When BaAu2S2 (space group I41/amd) is calculated with GW (G₀W₀@r2SCAN), the computed band gap is 2.98 eV. As measured, BaAu2S2 (I41/amd) has a band gap of 2.49 eV.
We ran HSE06 on MnAlO4 (space group I4_1md, No. 109) and found that its computed band gap is 0.12 eV.
When BaCuTeF (space group P4/nmm) (on the r2SCAN structure) is calculated with G₀W₀@r2SCAN, the computed band gap is 2.22 eV. When it is measured, the band gap is 2.3 eV (P4/nmm, 298 K, bulk).
We ran G₀W₀@r2SCAN, plus r2SCAN's shift by spin-orbit coupling on tetragonal scheelite BiVO4 (r²SCAN-relaxed geometry) and found that its computed band gap is 3.16 eV.
We ran r2SCAN+DMFT at 600 K with a fixed double counting, paramagnetic on monoclinic NiP2 (space group C2/c) (on the r2SCAN structure) and found that its computed band gap is 0.80 eV. When it is measured, the band gap is 0.5 eV (monoclinic, polycrystal, thermal gap, extrapolated to 0 K, resistivity versus temperature).
We ran G₀W₀@r2SCAN, plus r2SCAN's shift by spin-orbit coupling on tetragonal CsAuBr3 perovskite (lattice parameters and atomic positions from r2SCAN+rVV10) and found that its computed band gap is 0.89 eV. Measurements on it find a band gap of 1.6 eV.
We ran GW (G₀W₀@r2SCAN) on wurtz-stannite Cu2MgSiSe4 and found that its computed band gap is 2.25 eV.
We ran GW (G₀W₀@r2SCAN) on La3Au3Sb4 (space group I-43d, No. 220) and found that its computed band gap is 0.86 eV. In the lab, it shows a band gap of 0.15 eV (polycrystal, optical reflectivity).
We ran r2SCAN+U on Li4NiSbO6 (space group C2, No. 5) and found that its computed band gap is 1.01 eV.
When AgFeO4 (space group P-1) is calculated with r2SCAN+U, the computed band gap is 0.15 eV.
When Sr5Co3F19 (space group Cc, No. 9) is calculated with HSE06, the computed band gap is 3.75 eV.
When Sr3Cu2Sc2O5S2 (space group I4/mmm, No. 139) (r²SCAN-relaxed geometry) is calculated with G₀W₀@PBE, the computed band gap is 3.19 eV. As measured, it has a band gap of 3.14 eV (undoped).
When AgNb4P2S20 (space group C2/c, No. 15) is calculated with HSE06, the computed band gap is 0.33 eV.
We ran GW (G₀W₀@r2SCAN) on SrLaMgNbO6 (space group I-4, No. 82) and found that its computed band gap is 5.59 eV.
When KCuVCl5 (space group C2/c, No. 15) is calculated with HSE06, the computed band gap is 1.69 eV.
When AcNiIrO6 (space group P312, No. 149) is calculated with r2SCAN+U, the computed band gap is 0.57 eV.
When Ba(O2)3 (space group C2/c, No. 15) is calculated with GW (G₀W₀@r2SCAN), the computed band gap is 1.57 eV.
We ran HSE06 on RbMgFe2Cl8 (space group C2/m, No. 12) and found that its computed band gap is 0.36 eV.
We ran r²SCAN on Ce2NHCl2 (space group Ibam, No. 72) and found that its computed band gap is 0.46 eV.
We ran HSE06 on CsPoF6 (space group R-3m, No. 166) and found that its computed band gap is 1.61 eV.
We ran r²SCAN on PuZr2F11 (space group Ibam, No. 72) and found that its computed band gap is 0.84 eV.
When a randomly mixed alloy of CuGa0.25Fe0.75S2 (space group I-42d, No. 122) is calculated with HSE06, the computed band gap is 1.64 eV.
We ran r2SCAN+rVV10 on Ba3PS (space group P21/m) and found that its computed band gap is 0.55 eV.
When Ba2PtInO6 (space group Fm-3m, No. 225) is calculated with HSE06, the computed band gap is 0.50 eV.